Simulation summary

lead tetrafluoride (PbF4) (I4/mmm), 2D form, 2 layers / r2SCAN+rVV10 / ionization potential 11.21 eV
rutile hafnia(100) (P4_2/mnm), 4.8 Å film / DFT-PBEsol / ionization potential 7.67 eV
monoclinic InGaO3(100), 6.4 Å film / DFT-PBEsol / ionization potential 6.82 eV
Ga3PAs2(010) (Imm2), 17.8 Å film / HSE06@PBE / ionization potential 5.35 eV
Sn2SSe(11-20) (R-3m), 8.3 Å film / DFT-PBEsol / ionization potential 4.56 eV
beta-zinc diphosphide(001), 3.7 Å film / DFT-PBE / ionization potential 5.36 eV
lithium hafnate (Li2HfO3) (C2/m), (100)-oriented surface, 4.7 Å film / rVV10 / ionization potential 5.95 eV
SnGeO4(001) (P-42_1m), 6.1 Å film / RPBE+D3 / ionization potential 7.73 eV
Sn2GeS2Se4, neutral Sn-on-Se antisite (site 3 of 4) in a sheet, 27-atom cell / DFT (LDA) / ionization potential 5.17 eV
LiAgCl2(11-20) (R3m), 4.0 Å film / DFT-r2SCAN / ionization potential 6.56 eV
zinc-blende GaAs (F-43m), (110) surface, 8.2 Å film / DFT-PBE / ionization potential 4.98 eV; vs measured: ionisation energy = 5.4 eV (single crystal, (110) face, cleaved surface, photoelectric yield spectra)
WSSe (P3m1), 2D form, 3 layers / DFT-PBEsol (remark: doubtful) / ionization potential 4.50 eV
delafossite silver aluminate(11-20) (R-3m), 8.6 Å film / DFT-PBEsol / ionization potential 5.20 eV
In2GaAlP4 (Cm), (010) surface, 10.0 Å film / BLYP / ionization potential 5.12 eV
Ruddlesden-Popper barium orthoplumbate(001), 19.9 Å film / DFT (LDA) / ionization potential 3.82 eV
InGaS2 (R3m), 2D form, 1 layer / HSE06@PBE (remark: doubtful) / ionization potential 7.08 eV
chalcopyrite copper indium diselenide(110), 10.2 Å film / HSE03 / ionization potential 5.52 eV; vs measured: CuInSe2 (I-42d): ionisation energy = 5.65 eV (single crystal, (011) face, photoelectron spectroscopy)
hexagonal diamond Si (P63/mmc), (11-20) surface, 11.4 Å film, hydrogen-capped / DFT-PBE / ionization potential 4.64 eV
PbSbS2Br(100) (C2/m), 6.8 Å film / WC / ionization potential 4.85 eV
orthorhombic barium chloride(001) (Pnma), 14.0 Å film / DFT-r2SCAN / ionization potential 6.95 eV
BeZn3S3Se(11-20) (R3m), 7.5 Å film / DFT-PBEsol / ionization potential 6.02 eV
CdHgS2(11-20) (R3m), 6.3 Å film / DFT-PBE / ionization potential 5.76 eV
Ga5As4Sb(11-20) (R3m), 4.1 Å film / WC / ionization potential 5.09 eV
In2SeS (R3m), 2D form, 2 layers / PBE+D3 (remark: doubtful) / ionization potential 6.05 eV